Within DFT (PBE), the ordered TiSn<sub>0.5</sub>Ge<sub>0.5</sub>O<sub>4</sub> (001) surface (Immm) (9.8 Å film) is found to have an ionisation energy of 7.11 eV.

Within DFT-LDA, S<sub>6</sub>SnTaZr (Cm) is found to have a density of states within about 0.2 eV of the Fermi energy of 0.246 states/eV per atom.

Within DFT (PBEsol), Mo2C (P-3m1) is found to have a density of states within about 0.2 eV of the Fermi energy of 0.489 states/eV per atom and a ⟨v<sub>F</sub>⟩ of 6.191 10⁵ m/s.

Within PET-OMat-S (machine-learned potential), Co<sub>3</sub>IrW<sub>2</sub> (R-3m) is found to have a G<sub>Hill</sub> of 120.6 GPa, a VRH-averaged elastic modulus E of 312.3 GPa, a highest Γ-point phonon frequency of the simulation cell of 382.9 cm-1, a Poisson's ratio ν<sub>H</sub> in the Hill approximation of 0.295, a polycrystalline longitudinal sound velocity of 5.128 km/s and a polycrystalline transverse sound velocity of 2.764 km/s.

the Br<sub>3</sub>Cl<sub>3</sub>CsKPt (11-20) surface (R3m) (7.5 Å film) was studied in HSEsol, where its calculated band gap equals 3.02 eV.

the CsCl-type CuPd (110) surface (18.8 Å film) was studied in DFT (PBEsol), where its calculated band gap equals 0.00 eV. Experiment gives bulk CuPd (Pm-3m) a band gap of 0 eV (metallic, no gap).

Within PBE+D3(BJ), a 2D sheet of ordered In<sub>0.5</sub>Ga<sub>0.5</sub>Se (P3m1) (3 layers) (remark: doubtful) is found to have an EA of 4.36 eV.

The (11-20) surface of KCrS2 (R-3m) (7.2 Å film) was studied in DFT (PBEsol), where its magnetic moment equals 0.75 μ_B/atom.

Within HSE06 hybrid DFT, the C<sub>3</sub>PbSi<sub>2</sub> (100) surface (Imm2) (8.2 Å film) (remark: doubtful: the step to a band edge, which was taken from another method's bands, may not hold here) is found to have an ionisation energy of 5.38 eV.

Within WC, the (110) surface of TaVC2 (P4/mmm) (6.5 Å film) is found to have a workfunction of 3.83 eV.

Within DFT-LDA, a sheet of NbMoS4 (Cm) (2 layers) is found to have a density of states within about 0.2 eV of the Fermi energy of 0.503 states/eV per atom.

The (11-20) surface of GaAl3Sb4 (R3m) (10.9 Å film) was studied in r2SCAN+D3(BJ) (remark: doubtful: it includes the strain energy of another functional's geometry), where its specific surface energy equals 0.76 J/m2.

Sn substituting for In (3-fold site) in In2NAs (R3m) (25% Sn) was studied in DFT (PBEsol), where its density of states within about 0.4 eV of the Fermi energy equals 0.268 states/eV per atom.

ordered InP<sub>0.25</sub>As<sub>0.5</sub>Sb<sub>0.25</sub> (Pm) was studied in MACE-MPA-0 (machine-learned potential), where its polycrystalline transverse sound velocity equals 1.935 km/s and its elastic-constant Debye temperature T<sub>D</sub> equals 206.9 K.

Within HSE06@PBE, neutral antisite germanium on the zinc sublattice (site 2 of 2) in ordered ZnGe<sub>0.5</sub>Si<sub>0.5</sub>N<sub>2</sub> (Pc) (32-atom cell) is found to have a calculated maximum gap around the Fermi energy of 2.158 eV and a calculated HOMO-LUMO gap of 1.923 eV.

Within HSE06 hybrid DFT, a sheet of BiSbSe2Te (R-3m) (3 layers) is found to have a calculated minimum direct energy gap of 0.776 eV. As measured, bulk BiSbSe2Te (tetradymite solid solution, R-3m) has a band gap of 0.3 eV (77 K, scanning tunneling spectroscopy).

Within RPBE, SnGeSi2O8 (C2) (remark: doubtful: it includes the strain energy of another functional's geometry) is found to have a mixing enthalpy with respect to C2221 SnSiO<sub>4</sub> and C2221 GeSiO<sub>4</sub> of 1.266 meV atom⁻¹.

the CuNi<sub>2</sub>Sn (100) surface (Ama2) (4.3 Å film) was studied in DFT (PBE) (remark: doubtful), where its density of states within about 0.2 eV of the Fermi energy equals 0.660 states/eV per atom.

Within DFT (PBEsol), the (001) facet of cobalt (Co) (Fd-3m) (7.6 Å film) (remark: doubtful: it includes the strain energy of another functional's geometry) is found to have a specific surface energy of 3.55 J/m2. When Co (Fm-3m) is measured, the mean surface energy is 2.282 J/m² (high temperature, near melting point).

Within DFT (PBE), neutral antisite silicon on the tungsten sublattice in ordered W<sub>0.5</sub>Mo<sub>0.5</sub>Ge<sub>0.5</sub>Si<sub>1.5</sub> (P2<sub>1</sub>/m) (24-atom cell) is found to have a density of states within about 0.4 eV of the Fermi energy of 0.328 states/eV per atom.

BiSbSeTe<sub>2</sub> (Pm) was studied in PBE+D3(BJ), where its lattice parameter a equals 7.334 Å, its unit-cell parameter b equals 4.242 Å, its unit-cell parameter c equals 10.21 Å, its density equals 7.131 g/cm³, its average nearest-neighbor distance equals 2.964 Å and its lattice angle β of the conventional cell equals 102.9 °.

the FeNi (10-10) surface (R-3m) (5.8 Å film) was studied in DFT (PBEsol), where its magnetic moment equals 1.76 μ_B/atom.

the ordered Mg<sub>0.5</sub>Cd<sub>0.5</sub>Te (11-20) surface (R3m) (13.9 Å film) was studied in PBE0@PBE, where its calculated minimum direct energy gap equals 3.030 eV.

Within DFT (PBEsol), Nb substituting for Ta in TiTaSi2 (P-6m2) (1 in 9) (remark: doubtful) is found to have a substitution energy E<sub>sub</sub> of -0.09 eV.